Computed values

Crystal  Space group  Case  Functional  Remark  Result  experiment
Ir32PdIn15B32  C2/m  -  r²SCAN  -  formation energy -0.25 eV/atom  -
Pt7In3  C2/m  -  r²SCAN  -  formation energy -0.45 eV/atom  -
Ba3Tl2  I4/mmm  -  rev-vdW-DF2  -  density 6.46 g/cm³; energy above competing phases 8 meV/atom; states at Fermi level 0.93 per eV per atom  -
Mg7Hg4Zn4SnS16  I-4  (100) surface  r²SCAN  -  surface energy 0.42 J/m2  -
FeAsS  P21/c  -  r²SCANh  -  volume 14.1 Å³/atom  volume 14.62 Å³/atom (diffraction)
Al2BiAs  P-4m2  -  a search for surface states (r²SCAN+rVV10)  may differ on a face or cut of like energy  calculated reach of empty surface states into the gap 0.00 eV; calculated reach of filled surface states into the gap 0.00 eV; calculated part of the gap that surface states fill 0.00 eV  -
pyroxene-type BiGaO3  -  (010) face  r²SCAN+rVV10  about 1.9 eV more on a face of like energy  semilocal electron affinity 2.49 eV; semilocal ionisation energy 4.88 eV  -
Sc17Ir6WO36  P1  -  r²SCAN  -  bulk modulus 198 GPa  -